First-principles data

DFT-LDA run on Re4S4Se3Te (P3m1) finished: net magnetic moment μ = 0.0 μB/atom
GGA-PBE run on orthorhombic Co1 Fe1 (Cmmm) finished: net magnetic moment μ = 2.2 μB/atom; vs measured: Co1 Fe1 (Pm-3m): saturation moment per atom 2.5 μB (0 K)
GGA-PBE run on orthorhombic Cu1 La1 Mn4 (Amm2) finished: net magnetic moment μ = 0.0 μB/atom
r²SCAN run on orthorhombic Co1 Cr1 O4 (Pnma) finished: net magnetic moment μ = 0.5 μB/atom
GGA-PBEsol run on orthorhombic Co1 Mn1 Ni1 Pd1 (Pmm2), ε_biax = +1.5% in the (100) plane finished: net magnetic moment μ = 1.6 μB/atom
LDA (VWN) run on orthorhombic Br1 Cr1 S1 (Pmmn), ε_[001] = +1.6%, uniaxial finished: net magnetic moment μ = 1.0 μB/atom; vs measured: unstrained Br1 Cr1 S1 (orthorhombic layered van der Waals, Pmmn): saturation moment per atom 0.9167 μB (single crystal, in a saturating field, magnetization)
GGA-PBE run on hexagonal Co3 Ge2 Si1 Ti3 (P-62m), +1% biaxial strain in (0001), no Poisson relaxation finished: net magnetic moment μ = 0.1 μB/atom
LAK run on MoVS4 (P-6m2) finished: net magnetic moment μ = 0.2 μB/atom